Calculated properties

HSE06 run on Zn2InGaO5 in Cm finished: calculated Eg^dir = 2.40 eV, calculated Eg (with SOC) = 2.36 eV [lab value: Zn2InGaO5 (P63/mmc): band gap = 3.23 eV (powder, optical gap), band gap = 3.16 eV (powder, diffuse reflectance)]
HSE06 run on CrLuO2 in P2/c, no. 13 finished: calculated Eg^dir = 1.15 eV
HSE06 run on Cs3ZnF6 in C2/m finished: calculated Eg^dir = 0.62 eV
GW (G0W0 from r2SCAN) run on BeK4P2 in R-3m, no. 166 finished: calculated Eg^dir = 2.52 eV, quasiparticle residue at the top of the valence band = 0.74, quasi-particle pole strength at the conduction band bottom = 0.80